Simulation summary

[r2SCAN meta-GGA] ScGaAl2N4 (space group P4/mmm): ΘD (elastic) = 941.5 K
[DFT (PBEsol)] B3NP2 (space group Imm2), +3% biaxial strain parallel to (100), zero out-of-plane strain (remark: without LO-TO splitting): top zone-centre optical mode = 879 cm⁻¹
[PET-OMat-S (machine-learned potential)] layered LiNiO2 (space group R-3m), under biaxial strain of -0.75% in the (0001) plane: volume per atom = 8.6 Å3/atom
[DFT (PBE)] hexagonal MoSi2, under biaxial strain of +3% in the (0001) plane: unit cell dimension a = 4.756 Å, cell length c = 6.503 Å, density = 5.948 g/cm³, average nearest-neighbor distance ⟨dNN⟩ = 2.560 Å, shortest Si–neighbor distance in the first coordination shell = 2.553 Å, distance from Si to its farthest first-shell neighbor = 2.771 Å; vs experiment: unstrained MoSi2 (CrSi2 type (C40), high-temperature, P6222): a = 4.642 Å; unstrained MoSi2 (β, CrSi2 type, P6222): density 6.32 g/cm³
[DFT (PBE)] InAl2P3 (space group Cmc21) (remark: doubtful): electron effective mass m* = 0.34 m_e
[CHGNet 0.3.0 (machine-learned potential)] In (space group Im-3m): elastic stiffness coefficient c11 = 32.12 GPa, elastic stiffness coefficient c12 = 38.43 GPa, elastic stiffness coefficient c44 = 2.22 GPa
[PBE+D3(BJ)] GeSi2O6 (space group C2): volume per atom = 12.9 Å3/atom
[DFT (PBE)] InBPSb (space group P3m1): lowest Γ-point phonon frequency excluding acoustic modes (imaginary reported as negative) = 56.92 cm⁻¹
[DFT (PBE)] PtTe2, sheet, +0.75% uniaxial strain along a shortest lattice vector: average nearest-neighbor distance ⟨dNN⟩ = 2.715 Å, thickness between the outermost atoms = 2.785 Å, shortest Te–neighbor distance in the first coordination shell = 2.715 Å, distance from Te to its farthest first-shell neighbor = 2.721 Å, resulting in-plane strain in the transverse direction = -0.209 %
[rVV10] CuSe (space group Pmmn), cell parameters taken from CuTe: density of electronic states g(E) within roughly 0.2 eV on either side of the Fermi level = 0.656 states/eV per atom, average Fermi velocity = 4.216 10⁵ m/s
[DFT-LDA] NaTl-type LiIn: volume per atom = 18.5 Å3/atom; vs experiment: volume 19.53 Å³/atom (diffraction)
[SevenNet-0 (machine-learned potential)] TiPbCSn (space group P3m1): volume per atom = 21.4 Å3/atom